Calculated properties

LDA run on TaMoIr10 [C2/m] finished: electronic DOS in a window of about ±0.4 eV centered on the Fermi energy = 0.686 states/eV per atom
SevenNet-l3i5 (machine-learned potential) run on TiPt4 [I4/m, #87] finished: formation enthalpy = -0.73 eV per atom
PBEsol run on strontium metaplumbate [R-3, #148] finished: arithmetic mean of the Voigt and Reuss shear moduli = 36.70 GPa, Young's modulus (Voigt–Reuss–Hill average) = 98.30 GPa, stiffness matrix element C11 = 175.2 GPa, stiffness matrix element C12 = 102.1 GPa, stiffness matrix element C13 = 65.31 GPa
r2SCAN+SOC run on tetrapalladium sulfide [P-421c, #114], +2.4% uniaxial strain along [100] finished: electronic DOS in a window of about ±0.2 eV centered on the Fermi energy = 0.521 states/eV per atom, E_strained − E_unstrained = 3.462 meV/atom, axial stress under uniaxial loading (tensile positive) = 3.144 GPa
MS-PBEl run on Mg2PbSe4 [I-42m] finished: m_e* = 0.77 m0
r2SCAN+SOC run on CsRb2Na3As2 [R-3m, #166] (remark: doubtful) finished: reciprocal of the direction-averaged inverse hole effective mass = 1.431 m0
HSE06 run on Mo2Ru3Ag2Rh [Amm2, #38] finished: electronic DOS in a window of about ±0.2 eV centered on the Fermi energy = 0.481 states/eV per atom
r2SCAN run on silver aluminum diselenide [P-4m2, #115], -1.5% biaxial strain in the (001) plane finished: V/N = 24.2 Å^3/atom [expt.: unstrained AgAlSe2 (I-42d): volume 23.83 Å³/atom (diffraction)]
HSE06 run on HfTiC [Fmmm, #69] finished: V/N = 13.1 Å^3/atom
PBEsol run on ZrPdCuSn [F-43m, #216] (remark: without LO-TO splitting) finished: highest-frequency Γ mode without LO–TO splitting = 168 cm-1
r2SCAN run on BaSrMgB2O6 [Cm, #8] finished: formation enthalpy = -3.02 eV per atom
PBEsol run on Mg3Zn2S5 [R-3m, #166] finished: V/N = 16.8 Å^3/atom
r2SCAN run on Cs2SrSn2SeS3 [Cm, #8] (remark: doubtful) finished: reciprocal of the direction-averaged inverse hole effective mass = 0.692 m0
r2SCAN run on LiNbO3-type zinc metatitanate [R3c, #161], -1.5% biaxial strain in the (0001) plane finished: theoretical band gap E_g = 3.26 eV [expt.: unstrained ZnTiO3 (R-3): band gap 3.1 eV]
r2SCAN run on InAl7N5AsP2 [Pm, #6], -2% uniaxial strain along [010] finished: theoretical band gap E_g = 0.00 eV
r2SCAN run on MgP4 [P21/c], at 7.5 GPa finished: distance from magnesium to the furthest atom in its first coordination sphere = 2.733 Å, volumetric change = -9.136 %
PBEsol run on Ta2VSi6 [C222, #21] finished: formation enthalpy = -0.57 eV per atom
PET-OMAD-S (machine-learned potential) run on Ga2Sb4N3As3 [Pmm2, #25] finished: lowest optical-branch frequency at the BZ center (negative for an imaginary mode) = -293.2 cm-1
HSE06 run on cubic dimagnesium silicide, at 3 GPa finished: theoretical band gap E_g = 0.53 eV [expt.: Mg2Si (cubic, Fm-3m) at ambient pressure: band gap 0.77 eV]
PET-MAD-S 1.6 (machine-learned potential) run on GaAlB2N4 [R3m, #160], -1% biaxial strain in the (0001) plane finished: V/N = 8.2 Å^3/atom
r2SCAN run on Zr2VSi2 [P4/mbm, #127] finished: electronic DOS in a window of about ±0.2 eV centered on the Fermi energy = 0.516 states/eV per atom
AM05 run on HfTiMnNi [P4mm, #99] finished: electronic DOS in a window of about ±0.2 eV centered on the Fermi energy = 0.759 states/eV per atom, Fermi velocity averaged over the Fermi surface = 3.205 10⁵ m/s
HSE06 run on HgCd4SSe4 [R3m, #160], on the lattice of HgZn4SSe4 (remark: without LO-TO splitting) finished: highest-frequency Γ mode without LO–TO splitting = 344 cm-1
r2SCAN+D3(BJ) run on C2Br4S2 [P21/c, #14] finished: formation enthalpy = 0.11 eV per atom